{"formula": "TiNiSi-type TiPtGe(001) slab", "case": "slab thickness = 11.2 Å", "xc": "DFT-HSE06", "remark": "doubtful: it includes the strain energy of another functional's geometry", "surface formation energy [J/m2]": 2.20}
{"formula": "delafossite CuAlO2", "sg": "R-3m", "case": "Pb substituting for Al, 1 in 13", "xc": "r2SCAN+rVV10", "total spin moment per cell [μB]": 1, "maximum atom-resolved spin moment [μB]": 0.188}
{"formula": "MgPt5Pd2(100) slab", "sg": "I4/mmm, #139", "case": "slab thickness = 3.9 Å", "xc": "DFT-PBEsol", "remark": "doubtful", "density of states within about 0.2 eV of the Fermi energy [states/eV per atom]": 1.327}
{"formula": "Ag2Al2SSe3(100) slab", "sg": "C2, #5", "case": "slab thickness = 5.4 Å", "xc": "evGW0@r2SCAN", "calculated minimum direct energy gap [eV]": 4.383}
{"formula": "Fr2ScAgCl6", "sg": "Fm-3m, #225", "xc": "DFT-r2SCAN", "hole effective mass (harmonic mean over directions) [m0]": 0.973, "Hill-averaged shear modulus G_H [GPa]": 11.47, "Hill Young's modulus E_H [GPa]": 30.55, "stiffness matrix element C11 [GPa]": 43.38, "stiffness matrix element C12 [GPa]": 23.82, "stiffness matrix element C44 [GPa]": 12.75}
{"formula": "chromium diarsenide (CrAs2)", "sg": "C2/m, #12", "case": "(100)-oriented surface, slab thickness = 15.3 Å", "xc": "vdW-DF2", "density of states within about 0.2 eV of the Fermi energy [states/eV per atom]": 0.539, "spin polarisation near the Fermi level [%]": -13.62, "maximum atom-resolved spin moment [μB]": 1.254}
{"formula": "Pt5Se6Te4", "sg": "P-3m1", "case": "In substituting for Pt (next to 3 Se and 3 Te), 1 in 20", "xc": "r2SCAN+D3(BJ)", "density of states within about 0.4 eV of the Fermi energy [states/eV per atom]": 0.284}
{"formula": "Pd7ZnAs2Te2", "sg": "I4/mmm, #139", "case": "substitutional Bi on the As site (Bi_As), site fraction 1/4", "xc": "DFT-PBEsol", "substitution energy [eV]": 0.60}
{"formula": "rhombohedral lanthanum aluminium oxide", "case": "substitutional B on the Al site (B_Al), site fraction 1/8", "xc": "WC", "calculated largest energy gap near the Fermi level [eV]": 3.515, "calculated occupied-unoccupied gap [eV]": 3.515, "experiment": "undoped LaAlO3 (R-3c): band gap 5.6 eV (single crystal, optical measurement)"}
{"formula": "HfZr2Ga2(100) slab", "sg": "P4/mbm, #127", "case": "slab thickness = 3.6 Å", "xc": "DFT-HSE06", "density of states within about 0.2 eV of the Fermi energy [states/eV per atom]": 1.419}
{"formula": "Sc3Pd2Al3Si", "sg": "P31m, #157", "case": "neutral Sc vacancy (V_Sc), supercell of 54 atoms", "xc": "DFT-PBEsol", "density of states within about 0.4 eV of the Fermi energy [states/eV per atom]": 0.469}
{"formula": "layered lithium niobite", "case": "substitutional Al on the Nb site (Al_Nb), site fraction 1/8", "xc": "DFT-r2SCAN", "calculated largest energy gap near the Fermi level [eV]": 0.496, "calculated occupied-unoccupied gap [eV]": 0.106}